Computed values

[mBJ] Sr2Hf2ZrO8 (space group C2/m) (remark: doubtful): harmonic mean of the directional hole effective masses = 3.056 m_e
[PET-OMat-S+D3(BJ) (machine-learned potential)] CdZnGeS4 (space group I-4): C44 = 33.79 GPa, ν (Hill average) = 0.264, isotropic aggregate V_P = 4.266 km/s, polycrystalline transverse sound velocity = 2.416 km/s, θ_D from elastic constants = 286.5 K
[PBEsol] Sr2Al2Si2PN5 (space group P1): bulk elastic modulus = 136 GPa
[r2SCAN] W2GeSi3 (space group P4/mmm): a = 4.584 angstrom, cell parameter along the c axis = 7.894 angstrom, density = 10.50 g cm⁻³, mean nearest-neighbor separation = 2.598 angstrom
[r2SCAN] ordered Sc0.25In0.5Ga0.25N (space group C2/m), +3% (010) biaxial strain (remark: without LO-TO splitting): top zone-centre optical mode = 587 cm⁻¹
[HISS] chromium monogermanide (space group P2_13): net spin moment = 1.94 Bohr magnetons per atom
[PBEsol] CeAu2Cd (space group Fm-3m): spin polarization around the Fermi energy = 42.40 %
[PBEsol] Mg4Cd2TeSe5 (space group P1), +1% [001] uniaxial strain: wavenumber of the lowest-lying optical phonon at the Brillouin zone centre (negative if imaginary) = 39.41 cm⁻¹, average high-frequency dielectric constant = 5.706, orientationally averaged refractive index in the long-wavelength limit = 2.389
[GW (G₀W₀@r2SCAN)] AlB2N3 (space group Cmc2_1), at a pressure of 8 GPa: calculated bandgap energy = 6.14 eV
[LDA] GeMoTe3 (space group R-3) (remark: doubtful: a missing or small moment may come from starting with too little spin, or none): DOS within ~0.2 eV of E_F = 1.117 states/eV per atom, highest spin magnetic moment among all atomic sites = 0.000 μB
[AM05] Cu2Ni (space group Cmcm): DOS within ~0.2 eV of E_F = 0.467 states/eV per atom
[PBEsol] CaRuRhP2 (space group I-4m2): wavenumber of the lowest-lying optical phonon at the Brillouin zone centre (negative if imaginary) = 117.6 cm⁻¹, phonon contribution to the basal-plane electrical resistivity at 300 K = 33.45 uOhm cm, c-axis resistivity due to electron-phonon scattering at 300 K = 20.49 uOhm cm, λ = 0.459, conduction-electron mean free path at 300 K = 7.146 nm
[LDA] ordered Mg0.5Zn0.5Te (space group P-4m2), -2.25% (001) biaxial strain: mean atomic volume = 29.5 Å³/atom
[r2SCAN] BaSnS3 (space group R-3c): electron effective mass = 1.42 m_e
[PET-OMAD-S (machine-learned potential)] CuSiSbS (space group R3m): mean atomic volume = 21.3 Å³/atom
[GFN1-xTB (tight binding)] HgAg2I4 (space group I-42m): calculated minimum vertical band gap = 3.266 eV [lab value: HgAg2I4 (I-4): band gap = 2.45 eV (nanostructure, diffuse reflectance)]
[PBEsol] BP (space group P63/mmc), at 2 GPa: DOS within ~0.2 eV of E_F = 0.267 states/eV per atom, average electron speed at the Fermi level = 10.60 10⁵ m/s
[r2SCAN] wurtzite AlSb (space group P63mc), -1.5% biaxial strain in the (0001) plane: ε_zz (z normal to the (0001) plane) = 0.671 %
[HSE06] CaMnCr4Se8 (space group F-43m), -0.5% uniaxial strain along [111] (remark: without LO-TO splitting): top zone-centre optical mode = 291 cm⁻¹
[r2SCAN] A15 Ta3Sn, -1.2% (001) biaxial strain: density = 15.01 g cm⁻³, mean nearest-neighbor separation = 2.694 angstrom, shortest Sn nearest-neighbour distance = 2.931 angstrom, longest center-to-vertex distance in the Sn coordination polyhedron = 2.971 angstrom, ε_zz (z normal to the (001) plane) = 1.034 %
[HSE06] CdN6 (space group C2): density = 2.969 g cm⁻³, mean nearest-neighbor separation = 1.310 angstrom, a = 13.95 angstrom, cell parameter along the c axis = 5.615 angstrom, conventional-cell β = 105.1 deg, average Cd-site bond length (4 nearest neighbors) = 2.270 angstrom [lab value: CdN6 (Pbca): density = 3.24 g/cm³]
[r2SCAN] La2Rh3Zn (space group R-3m): a = 5.735 angstrom, cell parameter along the c axis = 11.95 angstrom, density = 9.540 g cm⁻³, mean nearest-neighbor separation = 2.691 angstrom
[B3LYP] BaInO6I (space group P312): wavenumber of the lowest-lying optical phonon at the Brillouin zone centre (negative if imaginary) = 90.97 cm⁻¹
[HSE06] Sn2Si3Ge3 (space group Pm): mean atomic volume = 24.4 Å³/atom
[PBEsol] CrB-type YGe, -1.6% (001) biaxial strain: DOS within ~0.2 eV of E_F = 0.518 states/eV per atom, average electron speed at the Fermi level = 4.451 10⁵ m/s, strain energy = 6.725 meV atom⁻¹, mean in-plane stress σ_∥ (positive = tensile) = -3.133 GPa
[PBEsol+D3(BJ)] AgZn2I5 (space group P1): calculated bandgap energy = 2.26 eV
[HSEsol] VPt5 (space group Cmmm): calculated bandgap energy = 0.00 eV
[HSE12] ZnCd2Al3Bi3Te3 (space group Cm): calculated bandgap energy = 0.94 eV
[r2SCAN] HfTiHg (space group P4/nmm), in the HfTiAg lattice: DOS within ~0.2 eV of E_F = 0.972 states/eV per atom
[PET-OMAD-S (machine-learned potential)] MgCdTe2 (space group Pmc21): formation energy from the elements = -0.60 eV per atom
[LMBJ] SrZn2O3 (space group Immm): harmonic mean of the directional hole effective masses = 1.308 m_e
[HISS] cubic perovskite BaFeO3, +1.2% (111) biaxial strain (remark: without LO-TO splitting): top zone-centre optical mode = 454 cm⁻¹